Simulation summary

CuCd2InS4 (space group I-42m) was studied in r2SCAN, where its shear modulus equals 21 GPa and its Young's modulus equals 58 GPa.

alpha-Sn$_2$P$_2$O$_7$ (space group P2$_1$/c) was studied in r2SCAN, where its shear modulus equals 24 GPa and its Young's modulus equals 55 GPa.

Within r2SCAN, MgAl10O16 (space group P2/m) is found to have a shear modulus of 125 GPa and a Young's modulus of 314 GPa.

Within r²SCAN+U, ZrTi$_2$O$_6$ (space group P1) is found to have a shear modulus of 71 GPa and a Young's modulus of 188 GPa.

Ti$_5$Si$_4$ (space group P4$_1$2$_1$2) was studied in r2SCAN, where its shear modulus equals 102 GPa and its Young's modulus equals 250 GPa. Measurements on it find a Young's modulus of 241 GPa (polycrystal, nanoindentation at 50 mN).

Ta$_5$Ga$_2$C$_3$ (space group R$\bar{3}$m) was studied in r2SCAN, where its shear modulus equals 142 GPa and its Young's modulus equals 354 GPa.

Within r2SCAN, η-Hf3N2 (space group R-3m) is found to have a shear modulus of 151.5 GPa and a Young's modulus of 370 GPa.

Within r²SCAN+U, double perovskite Ca$_2$FeWO$_6$ (space group P2$_1$/c) is found to have a shear modulus of 65 GPa and a Young's modulus of 171 GPa.

Within r2SCAN, RbSbO2 (space group C2/c) is found to have a shear modulus of 15 GPa and a Young's modulus of 39 GPa.

BaFe2H6 (space group P6/mmm) was studied in r2SCAN, where its shear modulus equals 41 GPa and its Young's modulus equals 101 GPa.

Within r²SCAN+rVV10, Rb2SnCl6 (space group Fm-3m) is found to have a shear modulus of 10 GPa and a Young's modulus of 25 GPa.

Zr$_2$Si (space group I4/mcm) was studied in r2SCAN, where its shear modulus equals 96 GPa and its Young's modulus equals 232 GPa.

Within r2SCAN, Sr$_2$CuCrO$_3$S (space group P4/nmm) is found to have a shear modulus of 62 GPa and a Young's modulus of 156 GPa.

Within r²SCAN+rVV10, Ga$_2$SiS (space group P$\bar{3}$m1) is found to have a shear modulus of 18 GPa and a Young's modulus of 47 GPa.

Within r2SCAN, HfTi$_3$N$_4$ (space group R$\bar{3}$m) is found to have a shear modulus of 189 GPa and a Young's modulus of 464 GPa.

Within r2SCAN, Li$_3$BP$_2$O$_8$ (space group P$\bar{1}$) is found to have a shear modulus of 37 GPa and a Young's modulus of 94 GPa.

Y$_3$InO$_6$ (space group Ia$\bar{3}$) was studied in r2SCAN, where its shear modulus equals 60 GPa and its Young's modulus equals 159 GPa.

Within r2SCAN, Sc$_2$Ir$_6$C (space group Fm$\bar{3}$m) is found to have a shear modulus of 152 GPa and a Young's modulus of 386 GPa.

Within r2SCAN, BaSr$_2$Br$_6$ (space group P$\bar{3}$1m) is found to have a shear modulus of 7 GPa and a Young's modulus of 18 GPa.

eta-Mn3N2 (space group I4/mmm) was studied in r2SCAN, where its shear modulus equals 93 GPa and its Young's modulus equals 228 GPa.

Within r2SCAN, Fe$_2$Al$_3$Si$_3$ (space group P2$_1$/c) is found to have a shear modulus of 100 GPa and a Young's modulus of 248 GPa.

Cu$_2$CdSiTeS$_3$ (space group Pmn2$_1$) was studied in r2SCAN, where its shear modulus equals 27 GPa and its Young's modulus equals 71 GPa.

Within r2SCAN, Rb$_2$Sr$_3$I$_8$ (space group C2/m) is found to have a shear modulus of 3 GPa and a Young's modulus of 9 GPa.

CaAu2Cd5 (space group Immm) was studied in r2SCAN, where its shear modulus equals 18 GPa and its Young's modulus equals 50 GPa.

Within r2SCAN, LaIn$_5$ (space group Cmmm) is found to have a shear modulus of 17 GPa and a Young's modulus of 47 GPa.

CuCrSnTe$_4$ (space group Imma) was studied in r2SCAN, where its shear modulus equals 23 GPa and its Young's modulus equals 61 GPa.

Fe3PdN (space group Pm-3m) was studied in r2SCAN, where its shear modulus equals 51 GPa and its Young's modulus equals 141 GPa.

Within r²SCAN+rVV10, SrLaZnRuO$_6$ (space group Pc) is found to have a shear modulus of 63 GPa and a Young's modulus of 168 GPa.

KCo$_2$Se$_3$ (space group Cmcm) was studied in r2SCAN, where its shear modulus equals 10 GPa and its Young's modulus equals 26 GPa.

TiFeGe (space group P$\bar{6}$2m) was studied in r2SCAN, where its shear modulus equals 79 GPa and its Young's modulus equals 200 GPa.

Within r2SCAN, FeCoP (space group Pnma) is found to have a shear modulus of 107 GPa and a Young's modulus of 270 GPa.

Within r²SCAN+U+rVV10, Sr4Ti3O10 (space group I4/mmm) is found to have a shear modulus of 102 GPa and a Young's modulus of 253 GPa.